Computed values

crystal; symmetry; functional; result; lab value
potassium hexafluorophosphate; R-3; LAK; mean atomic volume 12.1 Å3/atom; KPF6 (Pa-3): volume = 14.32 Å³/atom (diffraction)
NaAsTe₂; R-3m; mBEEF; formation energy -0.39 eV per atom; -